Computed values

DFT-HSE06 gives a (001)-oriented Br6Pb2Pd surface (space group P2_1/c, monoclinic) (Br termination above Br and Pb, from the bulk band edges) an ionization potential of 6.75 eV.

r2SCAN with HSE06 band edges gives a P interstitial in wurtzite BP (space group P6_3mc, hexagonal) a charge-state transition level (+1/0) referenced to the VBM of 0.75 eV, a charge-state transition level (+1/0) under the CBM of 0.96 eV, a charge-state transition level (0/-1) referenced to the VBM of 0.85 eV and a charge-state transition level (0/-1) under the CBM of 0.86 eV.

DFT-HSE06 gives the (001) surface of Tl4Nb2S11 (space group P-1) (ending in S over Tl, from the bulk band edges) an ionization potential of 5.35 eV.

DFT-r2SCAN predicts that a neutral Al vacancy in ScAl7N8 (space group Cm) (site 4b at 0.34 0.25 0.17, Al-rich) has a ΔE_f without atomic relaxation of 10.22 eV and a change in total magnetic moment of 3 Bohr magnetons.

DFT-HSE06 predicts that interstitial Al diffusion in F3Y (space group Pnma, orthorhombic) (orthorhombic, triply positive) has a migration barrier height along [0 1 0] of 2.17 eV.

DFT-r2SCAN gives a randomly mixed alloy of Ca0.35Ba0.65WO4 (space group C2/c, monoclinic) a mixing enthalpy of 21.6 meV per atom, a mixing enthalpy interaction parameter of 0.570 eV per shared site, a D_calc of 6.28 g/cm^3 and a relative volume of mixing ΔV_mix/V_Vegard of 0.3 %.

DFT-r2SCAN predicts that AsCrRh (space group P-62m, hexagonal) has a V/N of 14.9 Å³ per atom. In the lab, it shows a volume of 14.58 Å³/atom (diffraction).

DFT-HSE06 predicts that a (10-1)-oriented Bi2CrInO6 surface (space group P2_1/c, monoclinic) (O termination above O, from the bulk band edges) has a conduction band minimum below the vacuum level of 2.73 eV.